Simulation summary

Crystal, Space group, Case, Theory, Calculated band gap [eV], experiment
AlPO4, I-4, -, HSE06, 7.66, AlPO4 (phase not stated): optical gap 8.1 eV
Pb4Mg3Se2Te5, R3m, -, HSE06, 1.09, -
Ga4 N3 P1, Cm, -, HSE06, 0.50, -
Sc2Cu2Zn, Immm, -, HSE06, 0.00, -
1T-hafnium(IV) sulfide, -, at 4 GPa, MN12-SX, 1.54, HfS2 (P-3m1) at ambient pressure: band gap 1.96 eV (indirect)
chalcopyrite CuBSe2, -, +1% biaxial strain in the (001) plane, HSE12, 2.65, -
MgInAlTe4, I-4, -, HSE06, 2.35, -
SrZnO2 (strontium zincate), R-3m, -, HSE06, 3.80, "SrZnO2 (Pnma): band gap 3.95 eV (nanostructure, optical absorption edge)"
Mg1 O8 P2 Sn1, C2/m, -0.5% biaxial strain in the (100) plane, DD-RSH-CAM, 7.44, -
Li2Tl2STe3, C2, +0.5% biaxial strain in the (001) plane, SCAN, 0.85, -
tetradymite (Bi2Te2S), R-3m, -, evGW0@r2SCAN, 0.74, "band gap 0.22 eV (polycrystal, from the Seebeck coefficient against temperature)"
Cd3IrAu2, P4/mmm, on the lattice of Mg3IrAu2, r2SCAN+rVV10+SOC, 0.00, -